Task: estimate the DFT-r2SCAN result for CsBaBr₃ (space group Pnma).
Answer: E_form -2.45 eV/atom

Q: What does DFT-PBEsol give for a two-dimensional structure of GeS₂ (under an in-plane biaxial strain of -0.8%)?
A: The EA is 4.03 eV.

Q: What does DFT (LDA) give for GaAl₂B₂N₅ (space group R3m) (fixed InAl₂B₂N₅ cell)?
A: The electron band mass is 0.41 mₑ.

Experiment gives ZnSe (F-43m) a volume of 22.76 Å³/atom (diffraction).
Q: What does DFT-PBE give for ZnSe?
A: The cell volume per atom is 23.6 Å³/atom.

Q: What does DFT-PBE give for ordered Ge₀.₅Si₀.₅O₂ (space group Fmmm)?
A: The calculated bandgap energy is 4.09 eV.

Q: What does CHGNet 0.3.0 (machine-learned potential) give for L10 NiFe (space group P4/mmm) (remark: without LO-TO splitting)?
A: The maximum zone-center phonon frequency (no LO-TO splitting) is 155 cm^-1.

Task: estimate the PET-OMat-S (machine-learned potential) result for HfTi₂VN₄ (space group P2/m).
Answer: lowest Γ-point phonon frequency excluding acoustic modes (imaginary reported as negative) -65.22 cm^-1

Q: What does SevenNet-l3i5 (machine-learned potential) give for Al₃PAsSb (space group Cm)?
A: The E_form is -0.40 eV/atom.